Simulation summary

r2SCAN+D3(BJ) predicts that CdI2-type titanium ditelluride has a cell parameter a of 3.777 Å, a cell parameter along the c axis of 6.559 Å, a calculated density of 6.212 g/cm³, a mean distance to the closest neighbouring atom of 2.761 Å, a shortest center-to-vertex distance in the Ti coordination polyhedron of 2.761 Å and a maximum distance from Ti to its first-shell neighbors of 2.761 Å. Experimentally, it has a = 3.777, c = 6.498 Å (diffraction structure refinement) and a density of 6.26 g/cm³ (CdI2 type, X-ray diffraction).

r2SCAN gives Ti2MnPt2CoAl2 [P-4m2] a DOS within ~0.2 eV of EF of 0.220 states/eV per atom, an electron spin polarization in an energy window around EF of 41.04 % and a largest atomic spin magnetic moment of 1.633 μB.

HSE06 gives Nb3VCo2Si4 [C2] a calculated bandgap of 0.00 eV.

vdW-DF gives Cd5SSeTe3 [R3m] (R3m-ordered, unlike-pair fraction 21%) a calculated bandgap of 0.24 eV.

MACE-MPA-0 (machine-learned potential) predicts that YHgPb [P63mc] (remark: doubtful: it relaxed to a cell whose proportions differ from the given one's by over 8%) has an average volume per atom of 28.0 Å^3/atom.

HSE06 predicts that Mg2Zn3SSe4 [R3m] (-1.5% biaxial strain parallel to (10-10)) has a calculated smallest valence-to-conduction band gap at the same k-point of 2.722 eV.

r2SCAN+D4 predicts that C6Cl2N2S4 [P21/c] has an average volume per atom of 16.8 Å^3/atom. As measured, it has a volume of 16.90 Å³/atom (293 K, diffraction).

vdW-DF-cx gives Si2H2Cl4 [P2_1/c] a calculated smallest valence-to-conduction band gap at the same k-point of 4.578 eV.

LDA predicts that MgCdGe [F-43m] (+0.75% [111] uniaxial strain) has an average volume per atom of 21.0 Å^3/atom.

PBEsol gives L10 PtMn a magnetic moment per atom of 0.00 μB per atom.

PBEsol predicts that Li2GeTe3 [P1] has a calculated density of 4.756 g/cm³, a mean distance to the closest neighbouring atom of 2.689 Å, a cell parameter a of 6.663 Å, a lattice constant b of 6.962 Å and a cell parameter along the c axis of 8.193 Å.

r2SCAN gives Au3NbS3Se [R3m] (lattice fixed to that of Ag3NbS3Se) a bulk modulus B of 27 GPa.

HSE06 predicts that BeCd3Se2Te2 [Pmm2] has a calculated bandgap of 1.60 eV.

PBEsol gives PrCuO3 [R-3c] (under +3.38% shear between [11-20] and [0001]) a DOS within ~0.2 eV of EF of 1.583 states/eV per atom, an electron spin polarization in an energy window around EF of 75.17 %, a largest atomic spin magnetic moment of 1.502 μB, an E_strain of 2.153 meV atom⁻¹ and a shear stress τ of 1.841 GPa.

MACE-MPA-0 (machine-learned potential) gives Ta3Ir4Al [P4/mmm] an average volume per atom of 15.5 Å^3/atom.

PBEsol gives TiTaCo3Ir [R3m] a DOS within ~0.2 eV of EF of 1.483 states/eV per atom, an electron spin polarization in an energy window around EF of -1.10 % and a largest atomic spin magnetic moment of 0.281 μB.

mBEEF predicts that Hf3Cr2In3 [Immm] (ferromagnetic) (remark: doubtful: it includes the strain energy of another functional's geometry) has a formation energy per atom of -0.02 eV atom⁻¹.

MACE-MPA-0 (machine-learned potential) gives CoNiAl4O8 [F-43m] (remark: not the ground state) an isotropic shear modulus μ (Hill approximation) of 74.13 GPa, a Young's modulus (Voigt–Reuss–Hill average) of 196.7 GPa, an elastic constant C11 of 245.7 GPa, an elastic constant C12 of 160.3 GPa, an elastic constant C44 of 107.2 GPa and a polycrystalline Poisson's ratio ν (Hill average) of 0.326.

r2SCAN predicts that Sr2RhCoSi2 [P-4m2] (+2.4% biaxial strain parallel to (001)) (remark: doubtful) has an E_strain of 12.04 meV atom⁻¹.

HSE06 gives Sr2RhPtSi2 [P-4m2] a DOS within ~0.2 eV of EF of 0.270 states/eV per atom.

r2SCAN gives MgZn3Se4 [P-43m] a hole effective mass (harmonic mean over directions) of 0.340 m0, an isotropic shear modulus μ (Hill approximation) of 25.64 GPa, a Young's modulus (Voigt–Reuss–Hill average) of 67.43 GPa, an elastic constant C11 of 81.85 GPa and an elastic constant C12 of 50.18 GPa.

PBEsol gives CdSr2RhO5 [Immm] (-0.75% biaxial strain in the (001) plane) a DOS within ~0.2 eV of EF of 0.282 states/eV per atom, an E_strain of 1.342 meV atom⁻¹ and a mean in-plane stress (negative in compression) of -1.904 GPa.

r2SCAN+rVV10 predicts that Sc2Ir4SnGe [P4/nmm] (remark: doubtful) has a DOS within ~0.4 eV of EF of 0.171 states/eV per atom.

HSE06 gives Ba3ZnP2O [P4/mmm] a cell parameter a of 4.579 Å, a cell parameter along the c axis of 10.47 Å, a calculated density of 4.202 g/cm³, a mean distance to the closest neighbouring atom of 2.486 Å, a shortest center-to-vertex distance in the P coordination polyhedron of 2.206 Å and a maximum distance from P to its first-shell neighbors of 2.206 Å.

r2SCAN+rVV10 predicts that CrB [Cmcm] (+3% shear strain between [001] and [010]) has a DOS within ~0.2 eV of EF of 0.600 states/eV per atom, a mean carrier speed at the Fermi energy of 3.638 10⁵ m/s, an E_strain of 5.616 meV atom⁻¹ and a shear stress τ of 7.303 GPa.

HISS predicts that TiNb11 [Cmmm] (-3% uniaxial strain along [100]) has a calculated bandgap of 0.00 eV.

HISS gives CoIn2 [Fddd] (+1.5% [001] uniaxial strain) an average volume per atom of 17.7 Å^3/atom. When unstrained CoIn2 (Fddd) is measured, the volume is 18.46 Å³/atom (diffraction).

HSE06 predicts that In3AlGa2P3Sb3 [P31c] has a calculated density of 4.928 g/cm³, a mean distance to the closest neighbouring atom of 2.494 Å, a cell parameter a of 7.352 Å and a cell parameter along the c axis of 13.95 Å.

r2SCAN gives Ru3Cu2Si5 [R-3m] a DOS within ~0.2 eV of EF of 0.508 states/eV per atom.

PBEsol predicts that MnIrCoSn [F-43m] has a bulk modulus B of 207 GPa.

PET-OMat-S (machine-learned potential) gives Ag2PdSn [P3m1] a min. optical phonon freq. at Γ (imag. as negative) of 47.61 cm⁻¹.

PET-OMAD-S (machine-learned potential) gives TiCr2 [Fd-3m] (+2.4% [111] uniaxial strain) an E_strain of 3.222 meV atom⁻¹ and a uniaxial tensile stress (negative in compression) of 3.531 GPa.